We ran DFT-r2SCAN on TaNbAsP (Pmm2) (+0.75% isotropic strain within the (001) plane) and found that its longest As bond length in the first coordination shell is 2.620 Å and its relative change in the (001) interplanar spacing is -0.654 %.
When ordered Si0.5Ge0.5 (Imm2) (-2% isotropic strain within the (001) plane) is calculated with GFN1-xTB (tight binding), the lowest zone-center optical phonon frequency (negative if imaginary) is 49.88 1/cm.
We ran LDA+U on CdCrF4 (I4/mcm) (+4.5% shear strain between [110] and [001]) and found that its net magnetization is 0.67 μ_B/atom.
We ran PET-OMAD-S (machine-learned potential) on ordered Hf0.5Ti0.5N (P-6m2) and found that its lowest zone-center optical phonon frequency (negative if imaginary) is 184.2 1/cm.
We ran PET-OMat-S (machine-learned potential) on Ta2VN3 (P-6m2) and found that its lowest zone-center optical phonon frequency (negative if imaginary) is 70.53 1/cm.
When CaAl2ZrO6 (P4/mmm) is calculated with DFT-PBE, the calculated direct gap Eg,dir is 2.408 eV.
We ran DFT (LDA) on H2CdSnO4 (Pm) and found that its conduction-band effective mass is 0.24 m0.
When ordered WSe0.25S1.75 (Cm) (biaxially strained by -2.4% in the (100) plane, cell otherwise fixed) is calculated with GFN1-xTB (tight binding) (remark: doubtful), the conduction-band effective mass is 0.59 m0.
We ran PBE+U on Mn2MoO6 (P42/mnm) and found that its max. atomic spin moment ms is 3.890 Bohr magnetons.
We ran PBE0@PBE on ordered W0.75Mo0.25S2 (P-6m2) (-4.5% isotropic strain within the (0001) plane) and found that its calculated direct gap Eg,dir is 3.288 eV. As measured, W0.75Mo0.25S2 (alloy, P63/mmc) has a band gap of 2.27 eV (1 layer, 300 K, scanning tunnelling spectroscopy).
We ran WC on Zr2Ti2CN3 (R-3m) (biaxially strained by +1.5% in the (0001) plane, cell otherwise fixed) and found that its calculated Eg is 0.00 eV.
We ran DFT-PBEsol on Re3Co3Pt2 (P-6m2) (+1.5% shear deformation between [11-20] and [0001]) and found that its average nearest-neighbour interatomic distance is 2.567 Å, its min. Pt–1NN distance is 2.598 Å and its longest Pt bond length in the first coordination shell is 2.693 Å.